Computed values

Formula	Space group	System	Functional	Remark	Result	measured
Er<sub>7</sub>Ni<sub>2</sub>Te<sub>2</sub>	Imm2, orthorhombic	-	GGA-PBE	-	cell volume per atom 25.6 Å^3/atom	volume 25.26 Å³/atom (110 K, diffraction)
Bi2PtO2	I4/mmm	-	r2SCAN+rVV10	-	E<sub>form</sub> -0.66 eV per atom	-
Sr2Pd	Fm-3m	-	r²SCAN	-	E<sub>form</sub> -0.42 eV per atom	-
Ni4SnGe3	Pm	-	r²SCAN	-	shear modulus μ 57 GPa; E-modulus 150 GPa	-
ScIr<sub>3</sub>B<sub>2</sub>	P-62m, hexagonal	-	r²SCAN	-	cell volume per atom 12.8 Å^3/atom	-
SrCaSi	Pnma, orthorhombic	-	r2SCAN+rVV10	-	energy above the convex hull of competing phases -19 meV atom⁻¹	-
NaScF4	C2/c	-	r²SCAN	-	cell volume per atom 12.9 Å^3/atom	NaScF4 (P31): volume 12.50 Å³/atom (293 K, diffraction)
Ag<sub>2</sub>Se	Cmcm, orthorhombic	-	r2SCAN+D4	-	net magnetic moment μ 0.00 μ_B/atom	-
TlCu2I3	Cmcm	-	r2SCAN+rVV10	-	cell volume per atom 31.3 Å^3/atom	-
Lu<sub>3</sub>SeSF<sub>5</sub>	R3m, rhombohedral	-	r2SCAN+rVV10	-	density 8.58 g/cm³; energy above the convex hull of competing phases 54 meV atom⁻¹; atomisation energy per atom 6.05 eV per atom	-
RbMg<sub>8</sub>Se<sub>8</sub>Br	Pm, monoclinic	-	r2SCANh	-	calculated min. direct gap 3.82 eV; density 3.28 g/cm³; energy above the convex hull of competing phases 43 meV atom⁻¹	-
ScTa<sub>2</sub>C<sub>3</sub>	I4/mmm, tetragonal	-	GGA-PBEsol	-	C p partial density of states at the Fermi level 0.090 per eV per atom of any kind	-
CoIr<sub>2</sub>S<sub>4</sub>	Fd-3m, cubic	-	r2SCAN linear response, mean field	-	mean-field T_N from linear-response exchange constants 239 K	-
NdMg<sub>6</sub>Pt<sub>3</sub>	P-6m2, hexagonal	-	r²SCAN	4f moments left out	net magnetic moment μ 0.00 μ_B/atom	-
cesium hydrogen sulfate	P1, #1	-	r²SCAN	-	calculated E<sub>g</sub> 6.03 eV	-
V2O5	I41	-	r²SCAN	-	cell volume per atom 23.3 Å^3/atom	V2O5 (Pmmn): volume 12.65 Å³/atom (diffraction)
DySBr	Pmmn, orthorhombic	-	GW (G0W0 from r2SCAN)	4f levels left out	calculated E<sub>g</sub> 4.64 eV	-
Ba4SnI5	C2/m	-	r2SCAN+rVV10	the crystal is unstable	reaction energy for release of solid iodine 1.85 eV per I atom	-
Au<sub>7</sub>P<sub>10</sub>I	P-31m, trigonal	-	r²SCAN	-	E<sub>form</sub> -0.19 eV per atom	-
NaCu<sub>3</sub>O<sub>4</sub>	Pm-3n, cubic	compare: mixture	LDA against the same mixture	-	LDA energy relative to the mixture of competing phases -20 meV atom⁻¹	-
TlF<sub>3</sub>	R-3c, rhombohedral	-	r2SCAN+rVV10	-	net magnetic moment μ 0.00 μ_B/atom	-
FeIBr	Cm, monoclinic	-	r2SCAN+U	-	density 4.73 g/cm³; energy above the convex hull of competing phases 23 meV atom⁻¹	-
SiOSeCl<sub>6</sub>	P-1, triclinic	-	r2SCAN+D4	-	cell volume per atom 27.5 Å^3/atom	-
TiTa	Pm-3m, cubic	-	GGA-PBE	-	net magnetic moment μ 0.00 μ_B/atom	-